Calculated properties

* Mg2TiPb in P4/mmm: MACE-MPA-0 (machine-learned potential) E_form 0.0 eV/atom
* PdCu4In in F-43m: SCAN (remark: doubtful: it includes the strain energy of another functional's geometry) E_form -0.1 eV/atom
* orthorhombic GeS in Pnma: DFT-r2SCAN (remark: doubtful: it includes the strain energy of another functional's geometry) E_form -0.3 eV/atom; vs lab value: formation enthalpy = -0.358 eV/atom (298 K)
* MgTiCu4 in F-43m: PET-OMAD-S (machine-learned potential) E_form -0.1 eV/atom
* TaCu in P4/mmm: DFT-PBEsol E_form 0.1 eV/atom
* TiIrRhGa in I-4m2: DFT-r2SCAN E_form -0.9 eV/atom
* SrNiPdSi in P63mc: SCAN (remark: doubtful: it includes the strain energy of another functional's geometry) E_form -0.6 eV/atom
* Pd4Au5 in C2/m: DFT-r2SCAN E_form -0.1 eV/atom
* Nb4W2Ta3 in P-3m1: PET-OMat-S (machine-learned potential) E_form 0.0 eV/atom
* TiPd3Si5 in Imm2: DFT-r2SCAN E_form -0.3 eV/atom
* potassium tetrachloroaurate(III) (KAuCl4) in C2/c: DFT-PBEsol E_form -1.0 eV/atom; vs lab value: KAuCl4 (P21/c): formation enthalpy = -609 kJ/mol (isoperibol solution calorimetry)
* Cd3HgTe4 in Pc: DFT (LDA) (remark: doubtful: it includes the strain energy of another functional's geometry) E_form -0.2 eV/atom
* NiNb2O6 in P42/mnm: N12 (remark: doubtful: it includes the strain energy of another functional's geometry) E_form -2.2 eV/atom
* HfMo3Se2Te6 in P3m1: revTPSS (remark: doubtful: it includes the strain energy of another functional's geometry) E_form -0.5 eV/atom
* TaOsAgO6 in P312: DFT-PBEsol E_form -1.5 eV/atom
* Zn2OS in Pmmn: DFT-PBEsol E_form -0.9 eV/atom
* RuYF6 in R-3m: DFT-r2SCAN E_form -2.9 eV/atom
* VMnAl2 in P4/mmm: DFT (LDA) E_form -0.2 eV/atom
* Zr2Sn3Se10 in C2/m: rSCAN (remark: doubtful: it includes the strain energy of another functional's geometry) E_form -0.9 eV/atom
* Ag3AlS4 in Pc: DFT-r2SCAN E_form -0.4 eV/atom
* B2 NiAl in Pm-3m: DFT-HSE06 (remark: doubtful: it includes the strain energy of another functional's geometry) E_form -0.7 eV/atom; vs lab value: formation enthalpy = -118.4 kJ/mol, or -0.6136 eV/atom (cubic, 298 K)
* BaPdZn3 in Pm-3m: DFT-r2SCAN E_form -0.3 eV/atom
* Au7Li in I4/mmm: DFT-HSE06 E_form -0.2 eV/atom
* CaPt3Si2 in P6/mmm: DFT-PBEsol E_form -0.9 eV/atom